formula; symmetry; case; experimental value; theory; remark; result
PbSb2O6-type O6Sb2Sr; -; under biaxial strain of -2.4% in the (0001) plane; -; DFT (PBE); -; "softest optical mode frequency at q = 0 (negative if unstable) 120.2 cm^-1; mean clamped-ion dielectric constant 3.377; direction-averaged n(0) 1.838; linear birefringence (e-ray index minus o-ray index) -0.159"
fcc Fe; -; -; volume = 11.58 Å³/atom (diffraction); PET-OMat-S (machine-learned potential); not the ground state; cell volume per atom 10 Å^3/atom
cubic Al4CaMgO8; F-43m; -; -; MACE-MPA-0 (machine-learned potential); without LO-TO splitting; highest Γ-point phonon frequency 795 cm^-1
monoclinic BrMn2P; Cm; -; -; DFT (PBE); -; net magnetization 0.0 μ_B/atom
hexagonal C2NbTa; P-6m2; -; -; r2SCAN meta-GGA; without LO-TO splitting; highest Γ-point phonon frequency 736 cm^-1
orthorhombic As2GaIn2P; Immm; at 4 GPa; -; DFT (PBEsol); -; "a-axis lattice constant 3.798 Å; b lattice parameter 5.436 Å; c-axis length 11.45 Å; mass density 6.746 g/cm3; mean nearest-neighbour (NN) spacing 2.632 Å; minimum distance from In to its nearest neighbors 2.656 Å"
rhombohedral C3Hf2NTi2; R3m; at 6 GPa; -; optB88-vdW; -; theoretical bandgap energy 0.0 eV
trigonal MoN2W; P3m1; under biaxial strain of +2% in the (10-10) plane; -; rVV10; doubtful; average vF 3.371 10⁵ m/s
BaMgPCl; P4/nmm; -; -; DFT (PBE); -; electronic DOS in a window of about ±0.2 eV centered on the Fermi energy 0.117 states/eV per atom
monoclinic CSi9; Cm; ε_[001] = -1.2%, uniaxial; -; GFN1-xTB (tight binding); -; theoretical bandgap energy 0.2 eV
B2 AlNi; Pm-3m; under biaxial strain of +1.6% in the (111) plane; -; DFT (PBEsol); -; "electronic DOS in a window of about ±0.2 eV centered on the Fermi energy 0.419 states/eV per atom; average vF 7.288 10⁵ m/s; E_strain 6.837 meV per atom; average of the two in-plane principal stresses (tension taken as positive) 5.806 GPa"
cubic Al2AsSb; F-43m; under biaxial strain of -0.5% in the (001) plane; -; MACE-MPA-0 (machine-learned potential); -; cell volume per atom 26 Å^3/atom
monoclinic GeN2OSi; Cm; under biaxial strain of -3.6% in the (001) plane; -; GW (G0W0@PBEsol); -; theoretical bandgap energy 6.2 eV
magnetite (Fe3O4); -; under biaxial strain of +0.8% in the (001) plane; unstrained Fe3O4 (Fd-3m): volume = 10.54 Å³/atom (12 K, diffraction); SevenNet-0 (machine-learned potential); -; cell volume per atom 11 Å^3/atom
rhombohedral Cr3O12Y4; R-3; -; -; PBE+U; -; highest spin moment of any atom 2.100 μ_B
orthorhombic HfO8TiV2; C222; (010) biaxial strain, ε∥ = -1.5%, ε⊥ = 0; -; DFT (PBE); -; net magnetization 0.2 μ_B/atom